{"formula": "Pb3CdSn2S6", "sg": "Cmmm", "case": "-0.75% biaxial strain in the (100) plane", "xc": "MACE-MPA-0 (machine-learned potential)", "energy relative to the unstrained cell [meV/atom]": 1.095, "mean in-plane stress, positive in tension [GPa]": -0.944}
{"formula": "ZnSnO3", "sg": "#155", "xc": "PBE", "remark": "doubtful", "hole mass (harmonic mean over directions) [m_e]": 1.760}
{"formula": "AlTiNbO6", "sg": "#102", "case": "uniaxial [110] strain of +2%", "xc": "PBEsol", "energy relative to the unstrained cell [meV/atom]": 4.694, "uniaxial stress, positive in tension [GPa]": 7.567}
{"formula": "B-Ta2O5", "sg": "C2/c", "xc": "r2SCAN", "density [g/cm³]": 8.714, "mean distance to the nearest neighbour [Å]": 1.896, "lattice constant a [Å]": 12.85, "lattice constant b [Å]": 4.873, "lattice constant c [Å]": 5.542, "β of the conventional cell [°]": 103.8, "experimental value": "a = 12.785, b = 4.854, c = 5.528 Å (X-ray powder diffraction, on the paper's own axes); Ta2O5 (rhombic): density = 8.2 g/cm³"}
{"formula": "Fe2CoNi", "sg": "P4/mmm", "case": "+2% biaxial strain in the (001) plane", "xc": "PBEsol", "lattice constant a [Å]": 2.927, "lattice constant c [Å]": 5.194, "density [g/cm³]": 8.557, "mean distance to the nearest neighbour [Å]": 2.443, "shortest distance from Co to its first shell of neighbours [Å]": 2.443, "longest distance from Co to its first shell of neighbours [Å]": 2.927}
{"formula": "α-quartz SiO2", "sg": "#154", "xc": "PBE+D3", "formation energy [eV/atom]": -2.78, "experimental value": "formation enthalpy = -910.94 kJ/mol, or -3.1471 eV/atom (alpha, 298 K)"}
{"formula": "Zn3S2Se", "sg": "#9", "case": "uniaxial [100] strain of -1.6%", "xc": "PET-OMat-S (machine-learned potential)", "volume [Å³/atom]": 21.1}
{"formula": "PbSrTi2O6", "sg": "#99", "xc": "MACE-MPA-0 (machine-learned potential)", "remark": "without LO-TO splitting", "highest zone-center phonon [cm-1]": 812}
{"formula": "CsCl-type CsBr", "sg": "#221", "case": "biaxially strained by -2.4% in the (110) plane", "xc": "PBEsol", "volume [Å³/atom]": 37.1}
{"formula": "hexagonal GeSb2Te4", "xc": "rev-vdW-DF2", "remark": "doubtful", "density of states within about 0.2 eV of the Fermi level [states/eV per atom]": 0.310}
{"formula": "BeCl2", "sg": "#164", "case": "uniaxial [1-100] strain of +0.8%", "xc": "PBE+D3(BJ)", "lattice constant a [Å]": 3.249, "density [g/cm³]": 2.540, "mean distance to the nearest neighbour [Å]": 2.242, "shortest distance from Cl to its first shell of neighbours [Å]": 2.242, "longest distance from Cl to its first shell of neighbours [Å]": 2.271, "mean transverse strain [%]": -0.223, "experimental value": "unstrained BeCl2 (orthorhombic, Ibam): density = 1.899 g/cm³ (298 K)"}
{"formula": "CdMnTe2", "sg": "#164", "xc": "r2SCAN", "magnetic moment [μB/atom]": 1.25}
{"formula": "ScZnAlO4", "sg": "#160", "case": "biaxially strained by -3% in the (0001) plane", "xc": "PET-MAD-S 1.6 (machine-learned potential)", "energy relative to the unstrained cell [meV/atom]": 20.14, "mean in-plane stress, positive in tension [GPa]": -10.71}
{"formula": "YNbO4", "sg": "P2/c", "xc": "HSE06@PBE", "calculated band gap [eV]": 5.39, "experimental value": "YNbO4 (monoclinic fergusonite, C2/c): band gap = 4.56 eV (powder, 300 K, diffuse reflectance)"}
{"formula": "MgHfO3", "sg": "#99", "xc": "PBEsol+U", "remark": "doubtful", "hole mass (harmonic mean over directions) [m_e]": 1.652}
{"formula": "InFe3O6", "sg": "R3", "xc": "LDA", "hole mass (harmonic mean over directions) [m_e]": 1.656, "largest spin moment on one atom [μB]": 3.759}
{"formula": "VTe2", "case": "sheet, fixed CrTe2 cell", "xc": "WC", "magnetic moment [μB/atom]": 0.30}
{"formula": "half-Heusler LiZnAs", "sg": "F-43m", "xc": "rSCAN", "remark": "without LO-TO splitting", "highest zone-center phonon [cm-1]": 333}
{"formula": "SnGeSb4Te8", "case": "sheet, +2% uniaxial strain along the shortest lattice vector, other dimensions fixed", "xc": "rev-vdW-DF2", "hole mass (harmonic mean over directions) [m_e]": 0.436}
{"formula": "MgScGaSnN4", "sg": "#6", "case": "biaxially strained by +1.2% in the (100) plane", "xc": "PBEsol", "remark": "doubtful", "static dielectric constant": 12.2}
{"formula": "Pb2ZnSn2Te5", "sg": "#99", "xc": "r2SCAN", "volume [Å³/atom]": 30.9}
{"formula": "PbAlS2F", "sg": "P4/mmm", "xc": "HSE06@PBE", "calculated smallest direct gap [eV]": 1.327}
{"formula": "In4GaAlN6", "sg": "#156", "xc": "PET-MAD-S 1.6 (machine-learned potential)", "shear modulus (Hill average) [GPa]": 67.46, "Young's modulus (Hill average) [GPa]": 176.6, "elastic constant C11 [GPa]": 244.9, "elastic constant C12 [GPa]": 110.5, "elastic constant C13 [GPa]": 95.80, "elastic constant C33 [GPa]": 296.9}
{"formula": "marcasite-type FeP2", "sg": "Pnnm", "xc": "r2SCAN", "remark": "without LO-TO splitting", "highest zone-center phonon [cm-1]": 497}
{"formula": "LuGaO3", "sg": "#194", "xc": "TPSS", "calculated smallest direct gap [eV]": 3.012}
{"formula": "Ba3ZrTi2O9", "sg": "#35", "xc": "r2SCAN", "electron effective mass [m_e]": 0.70}
{"formula": "K5AgS3", "sg": "P-62m", "xc": "LDA", "electron effective mass [m_e]": 0.30}
{"formula": "ordered AlP0.25As0.75", "sg": "#25", "xc": "HSE06@PBE", "calculated band gap [eV]": 1.96}
{"formula": "MgSiF6", "sg": "#123", "xc": "rev-vdW-DF2", "remark": "doubtful", "hole mass (harmonic mean over directions) [m_e]": 2.529}
{"formula": "Mg2Cd4ZnHgTe8", "sg": "#44", "xc": "RPBE", "calculated smallest direct gap [eV]": 0.961}
{"formula": "Mg2SiO4", "sg": "#227", "case": "+1.8% shear deformation between [001] and [110]", "xc": "HSE06+D3(BJ)", "calculated smallest direct gap [eV]": 6.604, "experimental value": "unstrained Mg2SiO4 (forsterite, Pnma): band gap = 7.8 eV"}
{"formula": "ordered Ge0.5Si0.5C", "sg": "#115", "case": "-2.25% biaxial (001) strain at constant perpendicular cell length", "xc": "GLLB-SC", "hole mass (harmonic mean over directions) [m_e]": 0.448}